EuF2 (Fm-3m) | DFT-HSE06 | aggregate shear modulus 32.2 GPa | E (polycrystalline average) 83.8 GPa | isotropic Poisson's ratio 0.299 | elastic stiffness coefficient c11 119 GPa | elastic stiffness coefficient c12 45.0 GPa | elastic stiffness coefficient c13 45.0 GPa [measured: shear modulus 30.81 GPa (fluorite, 300 K, Hill average, ultrasonic pulse), Poisson's ratio 0.294 (fluorite, 300 K, Hill average, ultrasonic pulse), C11 121.6 GPa (fluorite, single crystal, 77 K, ultrasonic), C12 43.4 GPa (fluorite, single crystal, 300 K, ultrasonic)]
Cs (Im-3m) | DFT-r2SCAN | aggregate shear modulus 0.673 GPa | E (polycrystalline average) 1.80 GPa | isotropic Poisson's ratio 0.336 | elastic stiffness coefficient c11 2.2 GPa | elastic stiffness coefficient c12 1.7 GPa | elastic stiffness coefficient c13 1.7 GPa [measured: shear modulus 0.65 GPa (bcc, 298 K), Young's modulus 1.75 GPa (bcc), Poisson's ratio 0.295 (bcc, 298 K), C11 2.47 GPa (bcc, single crystal, 78 K), C12 2.06 GPa (cubic, single crystal, 78 K)]
TiOCl (No. 59) | r2SCAN+D3 | aggregate shear modulus 27.8 GPa | E (polycrystalline average) 68.2 GPa | isotropic Poisson's ratio 0.226 | elastic stiffness coefficient c11 85.6 GPa | elastic stiffness coefficient c12 28.7 GPa | elastic stiffness coefficient c13 19.2 GPa
Mg2Si (Fm-3m) | DFT-HSE06 | aggregate shear modulus 49.9 GPa | E (polycrystalline average) 116 GPa | isotropic Poisson's ratio 0.165 | elastic stiffness coefficient c11 126 GPa | elastic stiffness coefficient c12 23.7 GPa | elastic stiffness coefficient c13 23.7 GPa [measured: shear modulus 47.6 GPa (single crystal, isotropic average of measured single-crystal elastic constants), Young's modulus 120 GPa (antifluorite), Poisson's ratio 0.18, C11 121 GPa (300 K), C12 22 GPa (single crystal, 298 K, adiabatic)]
bertrandite Be4Si2O7(OH)2 | r2SCAN+D3 | aggregate shear modulus 80.5 GPa | E (polycrystalline average) 178 GPa | isotropic Poisson's ratio 0.104 | elastic stiffness coefficient c11 222 GPa | elastic stiffness coefficient c12 4.8 GPa | elastic stiffness coefficient c13 23.5 GPa
Ti3SiC2 (No. 194) | DFT-PBE | aggregate shear modulus 140 GPa | E (polycrystalline average) 334 GPa | isotropic Poisson's ratio 0.198 | elastic stiffness coefficient c11 364 GPa | elastic stiffness coefficient c12 89.6 GPa | elastic stiffness coefficient c13 101 GPa [measured: shear modulus 138 GPa (speed of sound), Young's modulus 320 GPa, Poisson's ratio 0.2]
tetragonal MgF2 | revPBE | aggregate shear modulus 46.9 GPa | E (polycrystalline average) 118 GPa | isotropic Poisson's ratio 0.260 | elastic stiffness coefficient c11 115 GPa | elastic stiffness coefficient c12 67.0 GPa | elastic stiffness coefficient c13 51.3 GPa [measured: shear modulus 53.9 GPa, Young's modulus 138 GPa (298 K), Poisson's ratio 0.27 (polycrystal, hot pressed), C11 140.2 GPa (sellaite, single crystal), C12 88 GPa (single crystal), C13 62 GPa (single crystal)]
Ta4AlC3 (P63/mmc) | HSE06+D3 | aggregate shear modulus 179 GPa | E (polycrystalline average) 443 GPa | isotropic Poisson's ratio 0.235 | elastic stiffness coefficient c11 537 GPa | elastic stiffness coefficient c12 156 GPa | elastic stiffness coefficient c13 155 GPa [measured: shear modulus 132 GPa (β, 413 MAX phase), Young's modulus 324 GPa (β, 413 MAX phase), Poisson's ratio 0.23 (β)]
clinopyroxene CaFeSi2O6 | PBE+U | aggregate shear modulus 40.5 GPa | E (polycrystalline average) 106 GPa | isotropic Poisson's ratio 0.314 | elastic stiffness coefficient c11 178 GPa | elastic stiffness coefficient c12 70.6 GPa | elastic stiffness coefficient c13 54.4 GPa [measured: shear modulus 61 GPa (hedenbergite)]
ErPdBi (F-43m) | vdW-DF2 | aggregate shear modulus 26.4 GPa | E (polycrystalline average) 70.0 GPa | isotropic Poisson's ratio 0.324 | elastic stiffness coefficient c11 96.8 GPa | elastic stiffness coefficient c12 51.2 GPa | elastic stiffness coefficient c13 51.2 GPa [measured: Young's modulus 110 GPa (half-Heusler, polycrystal, spark plasma sintered, PEM)]
Ti2SnC MAX phase (P63/mmc) | revPBE | aggregate shear modulus 88.6 GPa | E (polycrystalline average) 216 GPa | isotropic Poisson's ratio 0.221 | elastic stiffness coefficient c11 251 GPa | elastic stiffness coefficient c12 78.4 GPa | elastic stiffness coefficient c13 64.7 GPa [measured: shear modulus 83.9 GPa, Young's modulus 207.4 GPa, Poisson's ratio 0.24]
CoSb3 (Im-3) | r2SCAN+rVV10 | aggregate shear modulus 67.3 GPa | E (polycrystalline average) 164 GPa | isotropic Poisson's ratio 0.216 | elastic stiffness coefficient c11 208 GPa | elastic stiffness coefficient c12 40.1 GPa | elastic stiffness coefficient c13 40.1 GPa [measured: shear modulus 60 GPa (skutterudite, 298 K, 99% dense), Young's modulus 136 GPa (skutterudite, 298 K, 99% dense), Poisson's ratio 0.2 (skutterudite, 298 K, 99% dense)]
NaCl-type NaI | optB88-vdW | aggregate shear modulus 10.1 GPa | E (polycrystalline average) 25.4 GPa | isotropic Poisson's ratio 0.260 | elastic stiffness coefficient c11 37.5 GPa | elastic stiffness coefficient c12 7.7 GPa | elastic stiffness coefficient c13 7.7 GPa [measured: shear modulus 8.59 GPa (NaCl structure, polycrystal, 298 K, Voigt-Reuss-Hill average of single-crystal constants, from single-crystal elastic constants), Young's modulus 22 GPa, Poisson's ratio 0.271 (rock salt, single crystal, 295 K, Hill average of single-crystal constants, ultrasonic pulse), C11 30.1 GPa (at 300 K, on a single crystal), C12 9.12 GPa (300 K)]
CsCl-type CsI | rev-vdW-DF2 | aggregate shear modulus 8.58 GPa | E (polycrystalline average) 21.2 GPa | isotropic Poisson's ratio 0.236 | elastic stiffness coefficient c11 25.5 GPa | elastic stiffness coefficient c12 7.3 GPa | elastic stiffness coefficient c13 7.3 GPa [measured: shear modulus 7.37 GPa (CsCl type, 286 K, Hill average from single-crystal constants, ultrasonic pulse), Young's modulus 18 GPa, Poisson's ratio 0.26 (CsCl type), C11 24.46 GPa (CsCl type, single crystal, 298 K), C12 6.59 GPa (CsCl type, single crystal, 286 K, adiabatic)]
rock-salt YbSe (Fm-3m) | DFT-PBE | aggregate shear modulus 38.8 GPa | E (polycrystalline average) 92.5 GPa | isotropic Poisson's ratio 0.193 | elastic stiffness coefficient c11 131 GPa | elastic stiffness coefficient c12 10.0 GPa | elastic stiffness coefficient c13 10.0 GPa
corundum-type V2O3 (R-3c) | AM05 | aggregate shear modulus 121 GPa | E (polycrystalline average) 312 GPa | isotropic Poisson's ratio 0.292 | elastic stiffness coefficient c11 361 GPa | elastic stiffness coefficient c12 159 GPa | elastic stiffness coefficient c13 201 GPa [measured: shear modulus 80.18 GPa (α-Al2O3 type (trigonal), single crystal, 273 K, Hill average, ultrasonic pulse), Poisson's ratio 0.294 (α-Al2O3 type (trigonal), single crystal, 298 K, Hill average, ultrasonic pulse), C11 256 GPa (high-temperature metallic phase, 273 K), C12 71 GPa (trigonal, single crystal, 293 K, ultrasonic), C13 148 GPa (trigonal, single crystal, 293 K, ultrasonic)]
HT-LiCoO2 | HSEsol | aggregate shear modulus 110 GPa | E (polycrystalline average) 273 GPa | isotropic Poisson's ratio 0.243 | elastic stiffness coefficient c11 440 GPa | elastic stiffness coefficient c12 117 GPa | elastic stiffness coefficient c13 71.5 GPa [measured: shear modulus 80 GPa (pulse-echo ultrasound), Young's modulus 198 GPa (pulse-echo ultrasound), Poisson's ratio 0.24 (pulse-echo ultrasound)]
monoclinic Cu2GeS3 | r2SCAN+rVV10 | aggregate shear modulus 36.8 GPa | E (polycrystalline average) 96.6 GPa | isotropic Poisson's ratio 0.313 | elastic stiffness coefficient c11 149 GPa | elastic stiffness coefficient c12 60.6 GPa | elastic stiffness coefficient c13 51.7 GPa
hemimorphite (Zn4Si2O7(OH)2·H2O) | RPBE | aggregate shear modulus 25.3 GPa | E (polycrystalline average) 68.0 GPa | isotropic Poisson's ratio 0.342 | elastic stiffness coefficient c11 99.8 GPa | elastic stiffness coefficient c12 69.4 GPa | elastic stiffness coefficient c13 44.3 GPa [measured: shear modulus 27 GPa (orthorhombic hemimorphite, Brillouin spectroscopy), Poisson's ratio 0.345 (single crystal, Brillouin scattering)]
CeRu4Sb12 (No. 204) | revPBE+D3 | aggregate shear modulus 61.6 GPa | E (polycrystalline average) 156 GPa | isotropic Poisson's ratio 0.266 | elastic stiffness coefficient c11 227 GPa | elastic stiffness coefficient c12 53.0 GPa | elastic stiffness coefficient c13 53.0 GPa [measured: C11 155 GPa (filled skutterudite, single crystal, 4.2 K, ultrasonic phase comparison)]
2H-MoSe2 | optB86b-vdW | aggregate shear modulus 34.4 GPa | E (polycrystalline average) 83.3 GPa | isotropic Poisson's ratio 0.213 | elastic stiffness coefficient c11 177 GPa | elastic stiffness coefficient c12 42.1 GPa | elastic stiffness coefficient c13 11.6 GPa [measured: C11 191 GPa (single crystal, micro-Brillouin light scattering), C12 49 GPa (single crystal, micro-Brillouin light scattering)]
KCN (Pmmn) | r2SCAN+D3 | aggregate shear modulus 6.21 GPa | E (polycrystalline average) 16.8 GPa | isotropic Poisson's ratio 0.350
layered perovskite Sr2RuO4 (No. 139) | r2SCAN+D4 | aggregate shear modulus 79.4 GPa | E (polycrystalline average) 202 GPa | isotropic Poisson's ratio 0.274 | elastic stiffness coefficient c11 321 GPa | elastic stiffness coefficient c12 63.7 GPa | elastic stiffness coefficient c13 80.0 GPa [measured: shear modulus 66.8 GPa (a Voigt average, at room temperature, from the elastic constants, on a single crystal), C11 235 GPa (single crystal, 4 K, pulse-echo ultrasound), C12 106 GPa (single crystal, 300 K, resonant ultrasound spectroscopy), C13 71 GPa (300 K, resonant ultrasound spectroscopy)]
Ca2CuO3 (No. 71) | rVV10 | aggregate shear modulus 62.5 GPa | E (polycrystalline average) 159 GPa | isotropic Poisson's ratio 0.271 | elastic stiffness coefficient c11 178 GPa | elastic stiffness coefficient c12 33.5 GPa | elastic stiffness coefficient c13 46.6 GPa
Nb2CAs MAX phase | rVV10 | aggregate shear modulus 113 GPa | E (polycrystalline average) 284 GPa | isotropic Poisson's ratio 0.255 | elastic stiffness coefficient c11 310 GPa | elastic stiffness coefficient c12 106 GPa | elastic stiffness coefficient c13 148 GPa
cubic perovskite KNbO3 | r2SCAN+D4 | aggregate shear modulus 127 GPa | E (polycrystalline average) 313 GPa | isotropic Poisson's ratio 0.236 | elastic stiffness coefficient c11 431 GPa | elastic stiffness coefficient c12 80.8 GPa | elastic stiffness coefficient c13 80.8 GPa [measured: C11 255 GPa (cubic perovskite), C12 80 GPa (cubic, high-temperature cubic phase)]
NbSe3 (No. 11) | revTPSS | aggregate shear modulus 20.8 GPa | E (polycrystalline average) 50.0 GPa | isotropic Poisson's ratio 0.202 | elastic stiffness coefficient c11 25.7 GPa | elastic stiffness coefficient c12 7.8 GPa | elastic stiffness coefficient c13 14.1 GPa [measured: Young's modulus 250 GPa (298 K, along chain axis, vibrating reed)]
Ti3GeC2 MAX phase | r2SCAN+D3 | aggregate shear modulus 144 GPa | E (polycrystalline average) 346 GPa | isotropic Poisson's ratio 0.204 | elastic stiffness coefficient c11 389 GPa | elastic stiffness coefficient c12 99.7 GPa | elastic stiffness coefficient c13 104 GPa [measured: shear modulus 142 GPa (300 K, ultrasonic pulse echo), Young's modulus 340 GPa, Poisson's ratio 0.19 (300 K, ultrasonic pulse echo)]
cubic perovskite KMnF3 (Pm-3m) | HSE06+D3 | aggregate shear modulus 32.0 GPa | E (polycrystalline average) 83.5 GPa | isotropic Poisson's ratio 0.302 | elastic stiffness coefficient c11 130 GPa | elastic stiffness coefficient c12 40.8 GPa | elastic stiffness coefficient c13 40.8 GPa [measured: shear modulus 32.5 GPa (VRH average of elastic constants of Aleksandrov et al.), Poisson's ratio 0.294 (cubic perovskite, 298 K, Hill average of single-crystal elastic constants, ultrasonic pulse), C11 114.6 GPa (perovskite, single crystal, 298 K, Brillouin light scattering), C12 40.5 GPa (cubic, single crystal, Brillouin scattering)]
B1 SrO | SCAN | aggregate shear modulus 63.1 GPa | E (polycrystalline average) 156 GPa | isotropic Poisson's ratio 0.237 | elastic stiffness coefficient c11 198 GPa | elastic stiffness coefficient c12 49.7 GPa | elastic stiffness coefficient c13 49.7 GPa [measured: shear modulus 59 GPa (cubic, 293 K, polycrystal average from single-crystal data), Young's modulus 142.3 GPa (300 K, Hill average of single-crystal elastic constants), Poisson's ratio 0.21 (cubic, 293 K, polycrystal average from single-crystal data), C11 160.1 GPa (cubic, single crystal, 300 K), C12 47 GPa]
chalcopyrite ZnSnP2 | r2SCANh | aggregate shear modulus 44.6 GPa | E (polycrystalline average) 112 GPa | isotropic Poisson's ratio 0.254 | elastic stiffness coefficient c11 115 GPa | elastic stiffness coefficient c12 55.4 GPa | elastic stiffness coefficient c13 55.7 GPa
1T-TiSe2 | rev-vdW-DF2 | aggregate shear modulus 26.3 GPa | E (polycrystalline average) 64.4 GPa | isotropic Poisson's ratio 0.223 | elastic stiffness coefficient c11 113 GPa | elastic stiffness coefficient c12 25.2 GPa | elastic stiffness coefficient c13 16.5 GPa [measured: C11 120 GPa (trigonal, single crystal, inelastic neutron scattering), C12 42 GPa]